Simulation summary

We ran r²SCAN on Ba2RhPd (R3m) (+2.25% uniaxial strain along [1-100]) and found that its wavenumber of the lowest-lying optical phonon at the Brillouin zone centre (negative if imaginary) is 47.26 1/cm.
We ran MACE-MPA-0 (machine-learned potential) on Zr2Ru3PtSi3 (Amm2) and found that its B_0 is 204 GPa.
We ran HLE17 on Ca5NbO6 (C2/m) (+2.4% [100] uniaxial strain, lateral dimensions fixed) and found that its electronic DOS in a window of about ±0.4 eV centered on the Fermi energy is 0.558 states/eV per atom.
When Ti2Sn3S10 (P-3m1) is calculated with optB88-vdW, the conduction-band effective mass is 0.98 m₀.
We ran HISS on Ba3NP (P63/mmc) and found that its conduction-band effective mass is 0.36 m₀.
We ran B1WC on CdHgO2 (I-42d) and found that its cell volume per atom is 16.7 Å3/atom. When CdHgO2 (C2/m) is measured, the volume is 15.04 Å³/atom (diffraction).
We ran PBEsol on Cs2SrFeO6 (Fm-3m) (remark: not the ground state; doubtful) and found that its B_0 is 65 GPa.
We ran r²SCAN on Ti2Nb2C3N (Cmmm) and found that its cell volume per atom is 10.6 Å3/atom.